DFT results

* orthorhombic GeS [Pnma, no. 62], 2D sheet, 4-layer: LDA electron affinity χ 3.83 eV; vs experimental value: GeS (Pnma): electron affinity = 4.11 eV (photoemission ionisation energy minus band gap)
* SnSe2 (10-11) [P6222, no. 180], slab thickness = 10.1 Å: r²SCAN+D3(BJ) (remark: doubtful: the cells may differ in a second way, such as a distortion that only some of them made, so their differences needn't come from the stated change) electron affinity χ 5.46 eV; vs experimental value: SnSe2 (P-3m1): electron affinity = 5.18 eV (n-type)